Computed values

| crystal | space group | system | method | remark | volume [Å³/atom] | observed |
|---|---|---|---|---|---|---|
| C4Mo2NbV | Cmmm, No. 65 | - | PET-MAD-S 1.6 (machine-learned potential) | - | 10.3 | - |
| Y2CS | R-3m | - | r²SCAN | - | 19.0 | - |
| AsIn5N2PSb | Cm, No. 8 | - | rev-vdW-DF2 | - | 23.7 | - |
| Hf2N2S | Immm, No. 71 | - | HSE06 | - | 16.4 | - |
| α-B | - | ε_[11-20] = -1.5%, uniaxial | PET-OMAD-S (machine-learned potential) | - | 7.1 | unstrained B (R-3m): volume = 7.32 Å³/atom (diffraction) |
| zinc-blende CdTe | F-43m | - | GGA-PBEsol | - | 34.2 | volume = 34.01 Å³/atom (diffraction) |
| GaMgSe2Te2Tl | C2, No. 5 | - | LDA | - | 28.6 | - |
| CoSi | Pnma, No. 62 | biaxial ε∥ = +1.2%, (001) plane | optB88-vdW | - | 11.9 | - |
| Al3Ni2Ti | P4/mmm, No. 123 | - | OFR2 | - | 13.0 | - |
| NOSe2 | P-1, No. 2 | - | r2SCAN+D3(BJ) | doubtful: two programs disagree under rVV10 | 19.4 | - |
| AlGa2In3Sb6 | Pmm2, No. 25 | - | GGA-PBEsol | - | 31.7 | - |
| F4O2Rb2S | I4/mmm, No. 139 | - | CAM-B3LYP | - | 16.8 | - |
| As2S2Te | R3m, No. 160 | - | rev-vdW-DF2 | - | 22.8 | - |
| F3Mo | C2/m, No. 12 | - | rVV10 | - | 12.1 | F3Mo (Pm-3m): volume = 14.81 Å³/atom (diffraction) |
| ordered PbSe0.5S0.5 | C2/m, No. 12 | - | PET-OMat-S (machine-learned potential) | - | 28.5 | - |
| ordered Cs0.5K0.5CdP | P-3m1, No. 164 | - | r²SCAN | - | 30.2 | - |